aluminum nitride AlN (space group #160), P_N (site 2 of 5), site fraction 1/35 by RS-DDH => calculated maximum gap around the Fermi energy 4.939 eV, calculated highest occupied to lowest unoccupied eigenvalue gap 4.939 eV [expt.: undoped AlN (hexagonal, P63mc): band gap 6.28 eV (0 K)]
rubidium chromium selenide RbCrSe2 (space group #164), I_Se, site fraction 1/18 by M05 (remark: doubtful) => calculated maximum gap around the Fermi energy 1.256 eV, calculated highest occupied to lowest unoccupied eigenvalue gap 1.256 eV
HBiSe2O6, V_Se× (site 1 of 2) in a sheet, periodic cell with 30 atoms by optB86b-vdW (remark: doubtful) => calculated maximum gap around the Fermi energy 2.298 eV
Zn2Cd3SSe4 (space group #8) by AM05 => calculated maximum gap around the Fermi energy 0.657 eV, calculated highest occupied to lowest unoccupied eigenvalue gap 0.657 eV
Ba3SiO5 (space group #140), Li_Si, site fraction 1/4 by hybrid DFT (HSE06) (remark: doubtful: the moment doesn't fit the electron count, so bands are partly filled on this k-mesh) => calculated maximum gap around the Fermi energy 2.975 eV, calculated highest occupied to lowest unoccupied eigenvalue gap 0.000 eV, net magnetic moment of the simulation cell (spin only) 2 Bohr magnetons, largest local spin magnetic moment μ_spin 0.422 Bohr magnetons
Ga3In5TeSe7 (space group #6), Ga_Se× (site 4 of 7), periodic cell with 32 atoms by HSE06+D3(BJ) => calculated maximum gap around the Fermi energy 0.450 eV, calculated highest occupied to lowest unoccupied eigenvalue gap 0.000 eV
Li4NCl (space group C2/m), under -1.5% of biaxial strain in the (10-10) plane (on the ordered crystal's own axes) by HSE06@PBE => calculated maximum gap around the Fermi energy 2.834 eV, calculated highest occupied to lowest unoccupied eigenvalue gap 2.834 eV
Zn2MgS2Se (space group #156) by DD-r2SCANH => calculated maximum gap around the Fermi energy 3.622 eV, calculated highest occupied to lowest unoccupied eigenvalue gap 3.622 eV
rhombohedral MoS2 by r2SCAN+rVV10 => calculated maximum gap around the Fermi energy 1.000 eV, calculated highest occupied to lowest unoccupied eigenvalue gap 1.000 eV
indium gallium aluminum antimonide In2GaAl3Sb6 (space group #3), Mg_In, site fraction 1/4 by DFT (r2SCAN) => calculated maximum gap around the Fermi energy 0.870 eV, calculated highest occupied to lowest unoccupied eigenvalue gap 0.000 eV
indium aluminum phosphide In2Al3P5 (space group #119), In_Al× (site 2 of 2), periodic cell with 30 atoms by hybrid DFT (HSE06) => calculated maximum gap around the Fermi energy 2.124 eV, calculated highest occupied to lowest unoccupied eigenvalue gap 2.124 eV
scheelite VScO4, Mn_V, site fraction 1/4 by hybrid DFT (HSE06) => calculated maximum gap around the Fermi energy 3.180 eV, calculated highest occupied to lowest unoccupied eigenvalue gap 3.180 eV, net magnetic moment of the simulation cell (spin only) 2 Bohr magnetons, largest local spin magnetic moment μ_spin 1.691 Bohr magnetons [expt.: undoped VScO4 (I41/amd): optical gap 3.49 eV (77 K, lowest band of the luminescence excitation spectrum)]
Lu2ScAlO6 (space group C2/m), neutral Al-on-Sc antisite, 40-atom cell by HSE03 => calculated maximum gap around the Fermi energy 5.353 eV, calculated highest occupied to lowest unoccupied eigenvalue gap 5.353 eV
In3Ga2AsSb4 (space group C2) by hybrid DFT (HSE06) => calculated maximum gap around the Fermi energy 0.246 eV, calculated highest occupied to lowest unoccupied eigenvalue gap 0.246 eV
indium aluminum sulfide InAlS2 (space group #62), V_Al×, periodic cell with 32 atoms by hybrid DFT (HSE06) => calculated maximum gap around the Fermi energy 0.803 eV, calculated highest occupied to lowest unoccupied eigenvalue gap 0.000 eV, net magnetic moment of the simulation cell (spin only) 1 Bohr magnetons, largest local spin magnetic moment μ_spin 0.138 Bohr magnetons
Ga2NP (space group Cm) by DFT (r2SCAN) => calculated maximum gap around the Fermi energy 0.266 eV, calculated highest occupied to lowest unoccupied eigenvalue gap 0.266 eV
Zn4P6N12O (space group I-43m), As substituting for P, 1 in 12 by hybrid DFT (HSE06) => calculated maximum gap around the Fermi energy 4.493 eV, calculated highest occupied to lowest unoccupied eigenvalue gap 4.493 eV
rubidium aluminum sulfide RbAlS2 (space group #5), V_Rb×, periodic cell with 32 atoms by hybrid DFT (HSE06) => calculated maximum gap around the Fermi energy 4.106 eV, calculated highest occupied to lowest unoccupied eigenvalue gap 0.000 eV, largest local spin magnetic moment μ_spin 0.085 Bohr magnetons
cubic La2O3 (space group #206), W_La (site 1 of 2), site fraction 1/16 by DD-r2SCANH => calculated maximum gap around the Fermi energy 3.034 eV, calculated highest occupied to lowest unoccupied eigenvalue gap 2.325 eV, net magnetic moment of the simulation cell (spin only) 3 Bohr magnetons [expt.: La2O3 (C-form, Ia-3): optical gap 5.6 eV (film, onset of strong absorption, UV absorption edge)]
sodium silver indium telluride NaAgIn2Te4 (space group #82), K_Na, site fraction 1/4 by DFT (LDA) => calculated maximum gap around the Fermi energy 0.425 eV, calculated highest occupied to lowest unoccupied eigenvalue gap 0.425 eV
BiCu2LaO2Te2 (space group #99), Sn_Bi, site fraction 1/4 by hybrid DFT (HSE06) => calculated maximum gap around the Fermi energy 0.866 eV, calculated highest occupied to lowest unoccupied eigenvalue gap 0.000 eV
beryllium cadmium zinc telluride BeCdZnTe3 (space group #156), Te_Zn×, periodic cell with 24 atoms by hybrid DFT (HSE06) => calculated maximum gap around the Fermi energy 0.935 eV, calculated highest occupied to lowest unoccupied eigenvalue gap 0.935 eV
BiSF, atomically thin sheet by DFT-PBEsol => calculated maximum gap around the Fermi energy 2.050 eV, calculated highest occupied to lowest unoccupied eigenvalue gap 2.050 eV
sodium lead iodide Na2PbI4 (space group #65), Sn_Pb, dopant: Sn, 25% by hybrid DFT (HSE06) => calculated maximum gap around the Fermi energy 3.161 eV, calculated highest occupied to lowest unoccupied eigenvalue gap 3.161 eV